DFT results

Crystal  Space group  System  Functional  Calculated band gap [eV]  experiment
ZnO2  Pa-3  +1.5% uniaxial strain along [111]  HSE06  4.39  ZnO2 (Pa-3): band gap = 4.6 eV (nanostructure, optical absorption)